When TiSiC₂ (P4̄m2) is calculated with PBE, the formation energy per atom is -0.1 eV/atom. When alpha-Si3N4 (P31c) is calculated with LDA, the formation energy per atom is -1.5 eV/atom. Measurements on Si3N4 (P31c) find a formation enthalpy of -828.7 kJ/mol (powder, 298.15 K, fluorine combustion calorimetry). We ran r²SCAN on W₂CSi (R3̄m) and found that its formation energy per atom is 0.2 eV/atom. When InAlPAs (P3m1) is calculated with r²SCAN (remark: doubtful: it includes the strain energy of another functional's geometry), the formation energy per atom is -0.5 eV/atom.